When tetragonal hafnium dioxide (under uniaxial strain of -0.8% in the [110] direction) is calculated with GLLB-SC, the theoretical band gap is 7.83 eV. Experiment gives unstrained HfO2 (phase not stated) a band gap of 5.65 eV (indirect).

We ran PET-OMat-S+D3(BJ) (machine-learned potential) on C6H6IN (space group P21/m) and found that its formation energy is -0.06 eV/atom.

When Hf2WS2Se4 (space group P3m1) is calculated with r2SCAN+D3(BJ), the formation energy is -1.09 eV/atom.

When PbSi4C4Sn (space group Cm) is calculated with HSE06, the theoretical band gap is 0.00 eV.

When Ti2W3O12 (space group Pbcn) (at the lattice parameters of In2W3O12) is calculated with HSE06, the largest spin moment on one atom is 0.759 μB.

We ran r2SCAN+D3(BJ) on C12H12CrO6 (space group R3) and found that its theoretical smallest direct gap is 3.547 eV.

When C15H10O2 (space group P-1) (P = 0.5 GPa) is calculated with DD-r2SCANH, the theoretical band gap is 3.39 eV.

We ran PBEsol on ordered Ge0.2Si0.8 (space group I4_1/amd) and found that its shear modulus (Hill average) is 59.72 GPa, its Young's modulus (Hill average) is 146.4 GPa, its elastic constant C11 is 176.4 GPa, its elastic constant C12 is 31.95 GPa and its elastic constant C13 is 58.49 GPa. When Ge0.2Si0.8 (alloy, Fd-3m) is measured, the Young's modulus is 141 GPa (polycrystal, n-type, ball milled, spark plasma sintered, nanoindentation).

We ran mBEEF on Ta2Ti5 (space group C2/m) and found that its density of states within about 0.2 eV of the Fermi level is 1.638 states/eV per atom.

We ran HSE06 on Ni2CuIn2 (space group P3m1) and found that its elastic constant C33 is 200.1 GPa, its elastic constant C44 is 24.15 GPa, its Poisson's ratio (Hill average) is 0.359, its longitudinal speed of sound in a polycrystal is 4.276 km/s, its transverse speed of sound in a polycrystal is 2.008 km/s and its elastic Debye temperature is 267.0 K.

When Cr2FePtNi2 (space group P4mm) is calculated with PBEsol+SOC, the density of states within about 0.2 eV of the Fermi level is 1.101 states/eV per atom, the largest spin moment on one atom is 2.549 μB and the largest orbital moment on one atom, in size is 0.067 μB.

We ran PET-OMat-S (machine-learned potential) on InGa3Al2N6 (space group R3) and found that its bulk modulus is 165 GPa.

When AgNi2AsO6 (space group R3) (no spin) is calculated with PBEsol, the volume is 10.0 Å³/atom.

When TiSiGe (space group Amm2) is calculated with CHGNet 0.3.0 (machine-learned potential), the volume is 15.2 Å³/atom.

We ran SOGGA on C4H5N3O5 (space group P-1) ((001)-plane biaxial strain: -3.6%, cell clamped out of plane) (remark: doubtful) and found that its mean electron effective mass is 7.38 m_e.

When LaMnSi (space group P4/nmm) is calculated with BLYP (remark: doubtful: it includes the strain energy of another functional's geometry), the formation energy is -0.36 eV/atom.

When AsS3F (space group Pc) is calculated with GLLB-SC, the theoretical band gap is 2.86 eV.

When CrAs2 (chromium diarsenide) (space group Pa-3) is calculated with HSE06, the theoretical band gap is 0.00 eV.

We ran MACE-MPA-0 (machine-learned potential) on Rh3Ga (space group Fm-3m) and found that its volume is 14.4 Å³/atom.

When PuS (space group Pm-3m) is calculated with PBEsol, the volume is 19.0 Å³/atom. Measurements on PuS (Fm-3m) find a volume of 21.21 Å³/atom (diffraction).

We ran r²SCAN on Ta4Nb5 (space group I4/mmm) and found that its lattice constant a is 9.912 Å, its lattice constant c is 3.302 Å, its density is 12.16 g/cm³ and its mean distance to the nearest neighbour is 2.849 Å.

When Na2InAlTe4 (space group I-4) is calculated with WC, the elastic constant C13 is 18.91 GPa, the elastic constant C33 is 15.09 GPa, the elastic constant C44 is 10.00 GPa, the Poisson's ratio (Hill average) is 0.354, the longitudinal speed of sound in a polycrystal is 2.545 km/s and the transverse speed of sound in a polycrystal is 1.208 km/s.

We ran HSE06 on Ti3Ni2AgAl15 (space group Cm) and found that its volume is 15.7 Å³/atom.

We ran LDA on L12 FePd3 (space group Pm-3m) (spins alternating (001) planes) and found that its density of states within about 0.4 eV of the Fermi level is 1.130 states/eV per atom and its largest spin moment on one atom is 3.247 μB. Experiment gives FePd3 (AuCu3 type, Pm-3m) an ordered moment of 2.73 μB (for Fe, literature value, atomic order possibly incomplete).